Calculated properties

Task: estimate the MACE-MPA-0 (machine-learned potential) result for monoclinic Si2SO3 (#5).
Answer: Voigt–Reuss–Hill shear modulus 30.08 GPa, Hill-averaged Young's modulus 70.06 GPa, formation energy referenced to the I-42d phases of SiS2 and SiO2 89.66 meV per atom, Hill-averaged Poisson ratio 0.164, polycrystalline P-wave velocity 5.732 km/s and polycrystalline shear wave velocity 3.633 km/s

Q: What does DFT (r2SCAN) give for Be3Mn4Si3O12S (P-43n) (remark: not the ground state)?
A: The Voigt–Reuss–Hill shear modulus is 46.96 GPa, the Hill-averaged Young's modulus is 125.3 GPa, the C11 is 175.9 GPa, the C12 is 100.5 GPa, the C44 is 54.36 GPa and the max. atomic spin moment m_s is 4.270 μ_B.

Task: estimate the MACE-MPA-0 (machine-learned potential) result for MnRuIn2Sn2 (P4212).
Answer: Voigt–Reuss–Hill shear modulus 37.42 GPa, Hill-averaged Young's modulus 95.57 GPa, maximum phonon frequency at Γ (simulation cell) 202.3 cm-1, formation energy referenced to the P4/mbm phases of RuInSn and MnInSn -29.27 meV per atom, Hill-averaged Poisson ratio 0.277 and polycrystalline P-wave velocity 3.773 km/s

Task: estimate the PET-OMAD-S (machine-learned potential) result for orthorhombic TaZr3Mg5 (#44).
Answer: Voigt–Reuss–Hill shear modulus 26.58 GPa, Hill-averaged Young's modulus 68.80 GPa, maximum phonon frequency at Γ (simulation cell) 236.4 cm-1, formation energy referenced to the I4/mmm phases of Mg5Zr4 and Mg5Ta4 6.792 meV per atom, Hill-averaged Poisson ratio 0.294 and polycrystalline P-wave velocity 4.301 km/s

Q: What does PET-OMat-S (machine-learned potential) give for trigonal CuNi3Ca2Si2 (#156)?
A: The Voigt–Reuss–Hill shear modulus is 38.59 GPa, the Hill-averaged Young's modulus is 99.06 GPa, the C11 is 191.5 GPa, the C12 is 72.20 GPa, the C13 is 27.20 GPa and the C33 is 101.5 GPa.

Task: estimate the PET-OMat-S (machine-learned potential) result for Au2Ag7 (P-31m).
Answer: Voigt–Reuss–Hill shear modulus 21.64 GPa, Hill-averaged Young's modulus 60.38 GPa, C11 131.8 GPa, C12 81.92 GPa, C13 74.00 GPa and C33 142.5 GPa

Experiment gives Y2Si2O7 (C2/m) a shear modulus of 65 GPa, a Young's modulus of 170 GPa and a Poisson's ratio of 0.32.
Task: estimate the DFT (PBEsol) result for β-YDS (#12).
Answer: Voigt–Reuss–Hill shear modulus 59.49 GPa, Hill-averaged Young's modulus 157.0 GPa, Hill-averaged Poisson ratio 0.319, polycrystalline P-wave velocity 7.457 km/s, polycrystalline shear wave velocity 3.842 km/s and Debye temperature from elastic wave velocities 545.3 K

Q: What does PET-OMAD-S (machine-learned potential) give for SrMgAu5 (I-4m2)?
A: The Voigt–Reuss–Hill shear modulus is 30.08 GPa, the Hill-averaged Young's modulus is 81.84 GPa, the C11 is 142.2 GPa, the C12 is 86.52 GPa, the C13 is 62.89 GPa and the C33 is 171.8 GPa.